DFT results

RbBe4As3 in P4/mmm by GGA-PBEsol => C13 21.87 GPa, C33 72.65 GPa, C44 28.65 GPa, ν_VRH 0.218, polycrystalline longitudinal sound velocity 4.786 km/s, S-wave velocity of the polycrystalline material 2.872 km/s
intermetallic Ir2CoNiAl4 in P4mm by HSE => C13 121.9 GPa, C33 347.0 GPa, C44 134.9 GPa, highest spin magnetic moment among all atomic sites 1.342 Bohr magnetons, ν_VRH 0.235, polycrystalline longitudinal sound velocity 6.119 km/s
intermetallic FePdNi6 in P4/mmm by DFT-LDA => C13 204.7 GPa, C33 324.6 GPa, C44 146.2 GPa, highest spin magnetic moment among all atomic sites 2.704 Bohr magnetons, magnetocrystalline anisotropy energy (MAE, easy axis positive) -0.040 meV/atom, magnetocrystalline anisotropy energy density (positive for an easy axis) -0.601 MJ/m³
SrGeH6 in R-3m by r²SCAN => C13 11.66 GPa, C33 144.1 GPa, C44 13.65 GPa, ν_VRH 0.255, polycrystalline longitudinal sound velocity 4.726 km/s, S-wave velocity of the polycrystalline material 2.709 km/s
Mn2Ga2Si (manganese gallium silicide) in P-3m1 by GGA-PBEsol => C13 49.37 GPa, C33 295.2 GPa, C44 66.64 GPa, highest spin magnetic moment among all atomic sites 1.794 Bohr magnetons, magnetocrystalline anisotropy energy (MAE, easy axis positive) 0.139 meV/atom, magnetocrystalline anisotropy energy density (positive for an easy axis) 1.616 MJ/m³
ordered Mg0.2Zn0.8S0.6Se0.4 in I-4m2 by GGA-PBEsol => C13 56.73 GPa, C33 93.64 GPa, C44 34.35 GPa, ν_VRH 0.326, polycrystalline longitudinal sound velocity 4.958 km/s, S-wave velocity of the polycrystalline material 2.519 km/s
ZnSnO3 (zinc tin trioxide) in R32 by GGA-PBEsol => C13 110.6 GPa, C33 247.9 GPa, C44 52.54 GPa, ν_VRH 0.352, polycrystalline longitudinal sound velocity 6.022 km/s, S-wave velocity of the polycrystalline material 2.880 km/s
intermetallic CrCu2 in I4/mmm by SG4 (remark: not the ground state; doubtful) => C13 153.4 GPa, C33 270.5 GPa, C44 108.8 GPa, ν_VRH 0.366, polycrystalline longitudinal sound velocity 5.623 km/s, S-wave velocity of the polycrystalline material 2.588 km/s
intermetallic TaZnAl2 in I4/mmm by vdW-DF3-opt2 => C13 65.27 GPa, C33 265.2 GPa, C44 96.80 GPa, ν_VRH 0.233, polycrystalline longitudinal sound velocity 5.630 km/s, S-wave velocity of the polycrystalline material 3.322 km/s
LiHg2GaSe4 (lithium mercury gallium selenide) in I-4 by GGA-PBEsol => C13 36.98 GPa, C33 56.63 GPa, C44 19.55 GPa, ν_VRH 0.344, polycrystalline longitudinal sound velocity 3.179 km/s, S-wave velocity of the polycrystalline material 1.549 km/s
intermetallic MnGaAl in P4_2/mmc by r²SCAN => C13 43.36 GPa, C33 291.3 GPa, C44 64.84 GPa, highest spin magnetic moment among all atomic sites 2.378 Bohr magnetons, ν_VRH 0.223, polycrystalline longitudinal sound velocity 5.924 km/s
intermetallic TiNi2Pd in P4/mmm by r²SCAN => C13 162.6 GPa, C33 293.1 GPa, C44 131.4 GPa, ν_VRH 0.292, polycrystalline longitudinal sound velocity 6.148 km/s, S-wave velocity of the polycrystalline material 3.330 km/s
TeAsI in P3m1 by rev-vdW-DF2 => C13 12.93 GPa, C33 30.27 GPa, C44 12.69 GPa, ν_VRH 0.242
Hf2MoPb in P4/mmm by GGA-PBEsol => C13 111.8 GPa, C33 121.6 GPa, C44 65.80 GPa, ν_VRH 0.346, polycrystalline longitudinal sound velocity 3.676 km/s, S-wave velocity of the polycrystalline material 1.782 km/s
LaCaPS in R-3m by GGA-PBEsol => C13 39.20 GPa, C33 78.64 GPa, C44 37.27 GPa, ν_VRH 0.365, polycrystalline longitudinal sound velocity 4.643 km/s, S-wave velocity of the polycrystalline material 2.143 km/s
MnCoGe (manganese cobalt germanide) in P-62m by GGA-PBEsol => C13 158.6 GPa, C33 224.2 GPa, C44 93.00 GPa, highest spin magnetic moment among all atomic sites 3.118 Bohr magnetons, ν_VRH 0.337, polycrystalline longitudinal sound velocity 5.558 km/s [measured: MnCoGe (hexagonal Ni2In-type, P63/mmc): ordered moment 2.4 μB (for Mn, NMR)]
LuFeC2 (lutetium iron carbide) in P4/nmm by GGA-PBEsol => C13 122.7 GPa, C33 396.7 GPa, C44 72.73 GPa, highest spin magnetic moment among all atomic sites 0.808 Bohr magnetons, ν_VRH 0.288, polycrystalline longitudinal sound velocity 5.847 km/s
intermetallic Sc2FeCo3 in R-3m by GGA-PBEsol => C13 60.95 GPa, C33 211.4 GPa, C44 53.31 GPa, highest spin magnetic moment among all atomic sites 1.948 Bohr magnetons, ν_VRH 0.272, polycrystalline longitudinal sound velocity 5.344 km/s
intermetallic Eu3Mg4Y in P4/mmm by HSE => C13 19.27 GPa, C33 33.74 GPa, C44 25.03 GPa, highest spin magnetic moment among all atomic sites 7.133 Bohr magnetons, ν_VRH 0.235
BaMnAl6 in P4/mmm by r²SCAN => C13 47.47 GPa, C33 112.3 GPa, C44 17.03 GPa, highest spin magnetic moment among all atomic sites 3.356 Bohr magnetons, m_L (most magnetic element) 0.016 Bohr magnetons, ν_VRH 0.329
MnFe3 in P63/mmc by GGA-PBEsol (remark: doubtful) => C13 82.58 GPa, C33 512.1 GPa, C44 177.9 GPa, highest spin magnetic moment among all atomic sites 1.132 Bohr magnetons, ν_VRH 0.194, polycrystalline longitudinal sound velocity 7.317 km/s
CaCoPtSi2 (calcium cobalt platinum silicide) in I-4m2 by GGA-PBEsol => C13 110.1 GPa, C33 217.2 GPa, C44 84.17 GPa, highest spin magnetic moment among all atomic sites 0.263 Bohr magnetons, ν_VRH 0.276, polycrystalline longitudinal sound velocity 5.256 km/s
intermetallic Ni2CuAl in P4/mmm by r²SCAN => C13 164.3 GPa, C33 233.9 GPa, C44 146.2 GPa, ν_VRH 0.291, polycrystalline longitudinal sound velocity 6.318 km/s, S-wave velocity of the polycrystalline material 3.428 km/s
ordered Cd0.5Zn0.5Se0.25Te0.75 in P-4m2 by GGA-PBEsol => C13 40.85 GPa, C33 63.09 GPa, C44 23.35 GPa, median photon energy hν for optical transitions 4.265 eV, ν_VRH 0.335, polycrystalline longitudinal sound velocity 3.534 km/s
KLiTlP (potassium lithium thallium phosphide) in R3m by GGA-PBEsol => C13 10.44 GPa, C33 34.89 GPa, C44 9.07 GPa, ν_VRH 0.268, polycrystalline longitudinal sound velocity 2.999 km/s, S-wave velocity of the polycrystalline material 1.688 km/s
CaFeIrGe2 in I-4m2 by DFT-LDA => C13 98.96 GPa, C33 184.2 GPa, C44 60.38 GPa, highest spin magnetic moment among all atomic sites 0.380 Bohr magnetons, magnetocrystalline anisotropy energy (MAE, easy axis positive) -0.035 meV/atom, magnetocrystalline anisotropy energy density (positive for an easy axis) -0.342 MJ/m³
intermetallic Ta4CoFe3 in P4/mmm by r²SCAN => C13 161.4 GPa, C33 321.9 GPa, C44 71.95 GPa, highest spin magnetic moment among all atomic sites 1.630 Bohr magnetons, ν_VRH 0.342, polycrystalline longitudinal sound velocity 4.806 km/s
NiAs-type titanium monosulphide by GGA-PBEsol => C13 109.2 GPa, C33 329.4 GPa, C44 182.4 GPa, ν_VRH 0.223, polycrystalline longitudinal sound velocity 7.962 km/s, S-wave velocity of the polycrystalline material 4.755 km/s
Co4PdNi in P-6m2 by r²SCAN => C13 121.8 GPa, C33 383.8 GPa, C44 82.49 GPa, highest spin magnetic moment among all atomic sites 1.993 Bohr magnetons, ν_VRH 0.297, polycrystalline longitudinal sound velocity 5.987 km/s
intermetallic Fe2NiSn in P4/mmm by HSE => C13 78.38 GPa, C33 201.0 GPa, C44 72.55 GPa, highest spin magnetic moment among all atomic sites 3.234 Bohr magnetons, ν_VRH 0.294
COSe in R3m, on the lattice of COS by DFT-LDA => C13 7.35 GPa, C33 110.8 GPa, C44 6.34 GPa, ν_VRH 0.295
KIrS2 (potassium iridium sulfide) in R-3m by optB88-vdW => C13 48.10 GPa, C33 93.97 GPa, C44 42.72 GPa, ν_VRH 0.263, polycrystalline longitudinal sound velocity 4.734 km/s, S-wave velocity of the polycrystalline material 2.687 km/s